Calculated properties

compound & space group & functional & remark & formation enthalpy [eV per atom] & experiment \\
\hline
Mo1 Nb1 Ta1 & P3m1, #156 & PET-OMat-S (machine-learned potential) & - & -0.1 & - \\
C1 Nb1 Si1 W1 & P3m1, #156 & GGA-PBE & - & -0.1 & - \\
Ga1 Ge1 Li1 & P6$_{3}$mc, #186 & GGA-PBE & doubtful: it includes the strain energy of another functional's geometry & -0.3 & - \\
Mo1 N1 Ti1 & R3m, #160 & GGA-PBEsol & - & -0.9 & - \\
Cu1 Ni1 Sn2 & P$\bar{3}$m1, #164 & GGA-PBE & - & -0.1 & - \\
Cu1 Pt2 & P$\bar{3}$m1, #164 & GGA-PBEsol & - & -0.1 & - \\
Ca2ZnN2 & I4/mmm & PBEsol+D3(BJ) & - & -0.9 & formation enthalpy = -379 kJ/mol (298 K, calorimetry) \\
Al1 Ru3 & Immm, #71 & GGA-PBE & doubtful: it includes the strain energy of another functional's geometry & -0.1 & - \\
Mo1 N2 V1 & Pmm2, #25 & GGA-PBE & doubtful: it includes the strain energy of another functional's geometry & -0.7 & - \\
Al1 As1 In1 P3 & P3m1, #156 & GGA-PBEsol & - & -0.1 & - \\
Al3P2Sb & Imm2 & GGA-PBEsol & - & -0.4 & - \\
C1 Nb1 P1 Ti1 & P4/mmm, #123 & GGA-PBE & - & -0.6 & - \\